Simulation summary

BaAg₂GeS₄ (I4̄2m, No. 121), +1% biaxial strain in the (001) plane by LAK -> directional harmonic mean hole mass ⟨1/mh*⟩⁻¹ 0.603 m0, strain energy 1.212 meV per atom, average in-plane stress (tensile positive) 0.769 GPa
SiO₂ (silicon dioxide) (P6₂22, No. 180), +1.5% uniaxial strain along [1-100], other dimensions held by r²SCAN (remark: doubtful) -> directional harmonic mean hole mass ⟨1/mh*⟩⁻¹ 2.471 m0, strain energy 1.813 meV per atom
Ge₂Sc₂O₅ (P3̄m1, No. 164) by LDA (remark: doubtful) -> directional harmonic mean hole mass ⟨1/mh*⟩⁻¹ 1.757 m0
2H-copper gallium oxide (P6₃/mmc, No. 194), +1.5% biaxial strain in the (0001) plane by PBEsol (remark: doubtful) -> directional harmonic mean hole mass ⟨1/mh*⟩⁻¹ 3.422 m0
MgCr₂O₄ (magnesium chromite) (I4₁/amd, No. 141), +2% biaxial strain in the (001) plane by r²SCAN -> directional harmonic mean hole mass ⟨1/mh*⟩⁻¹ 2.207 m0, largest single-site spin moment (m_max) 2.839 μB, strain energy 5.701 meV per atom, average in-plane stress (tensile positive) 4.429 GPa [lab value: unstrained MgCr2O4 (I41/amd): ordered moment 1.63 μB (for Cr, neutron powder diffraction)]
GeSi4C5 (I-4), -3% uniaxial strain along [110], other dimensions held by GFN1-xTB (tight binding) -> directional harmonic mean hole mass ⟨1/mh*⟩⁻¹ 0.733 m0, strain energy 12.31 meV per atom, stress along the uniaxial loading direction (positive for tension) -11.69 GPa
B1 barium sulphide, +0.5% biaxial strain in the (001) plane by r²SCAN -> directional harmonic mean hole mass ⟨1/mh*⟩⁻¹ 0.604 m0
Mg₃Zn₂O₅ (I4/mmm, No. 139), at 20 GPa by vdW-DF-cx -> directional harmonic mean hole mass ⟨1/mh*⟩⁻¹ 0.816 m0
ScInAlN₃ (Cm, No. 8) by PBE (remark: doubtful) -> directional harmonic mean hole mass ⟨1/mh*⟩⁻¹ 1.285 m0
La₄N₃F₃ (P2/m, No. 10), -4.5% biaxial strain in the (001) plane by PBE -> directional harmonic mean hole mass ⟨1/mh*⟩⁻¹ 1.195 m0, strain energy 24.49 meV per atom, average in-plane stress (tensile positive) -4.989 GPa
InGa3O6 (Cm) by PBE (remark: doubtful) -> directional harmonic mean hole mass ⟨1/mh*⟩⁻¹ 3.663 m0
HfZr₃O₈ (R3̄m, No. 166) by PW91 -> directional harmonic mean hole mass ⟨1/mh*⟩⁻¹ 0.713 m0
HfSn₃S₈ (R3̄m, No. 166) by PBEsol -> directional harmonic mean hole mass ⟨1/mh*⟩⁻¹ 0.881 m0
Hf₂ZrGeO₈ (Cmmm, No. 65) by PBEsol -> directional harmonic mean hole mass ⟨1/mh*⟩⁻¹ 2.011 m0
HfSi₂O₆ (C222, No. 21), -1.6% biaxial strain in the (100) plane by WC (remark: doubtful) -> directional harmonic mean hole mass ⟨1/mh*⟩⁻¹ 1.918 m0
HfSnGe4Si2O16 (C2/m), +4.5% shear strain between [001] and [010] by PBEsol -> directional harmonic mean hole mass ⟨1/mh*⟩⁻¹ 1.495 m0, strain energy 7.727 meV per atom, shearing stress (τ) 5.642 GPa
GeSi₂ (Imma, No. 74), at 3 GPa by LDA -> directional harmonic mean hole mass ⟨1/mh*⟩⁻¹ 0.187 m0
AlB₅N₆ (R32, No. 155), +0.8% uniaxial strain along [11-20] by PBE+D3(BJ) -> directional harmonic mean hole mass ⟨1/mh*⟩⁻¹ 1.003 m0, strain energy 1.201 meV per atom, stress along the uniaxial loading direction (positive for tension) 5.263 GPa
NbVO₅ (Pmn2₁, No. 31) by PBEsol -> directional harmonic mean hole mass ⟨1/mh*⟩⁻¹ 2.381 m0
Ge₂HfTiO₆ (Fm3̄m, No. 225) by PBE (remark: doubtful) -> directional harmonic mean hole mass ⟨1/mh*⟩⁻¹ 1.590 m0
Sc₂InGaO₆ (P3̄m1, No. 164), +3% uniaxial strain along [11-20], other dimensions held by PBEsol -> directional harmonic mean hole mass ⟨1/mh*⟩⁻¹ 0.591 m0
PbSi5N8 (F-43m) by PBE+rVV10L -> directional harmonic mean hole mass ⟨1/mh*⟩⁻¹ 0.999 m0
langasite-type Ba₃Ga₃Si₂NbO₁₄ by LDA -> directional harmonic mean hole mass ⟨1/mh*⟩⁻¹ 3.056 m0
Pb₂HfTiO₆ (Fm3̄m, No. 225) by SCAN -> directional harmonic mean hole mass ⟨1/mh*⟩⁻¹ 0.460 m0